First-principles data

1. TeO2 (P212121): DFT-PBEsol unit-cell edge length a 4.294 angstrom, cell length b 4.941 angstrom, cell length c 8.565 angstrom [experiment: a = 4.351, b = 4.898, c = 8.576 Å (diffraction, on the paper's own axes)]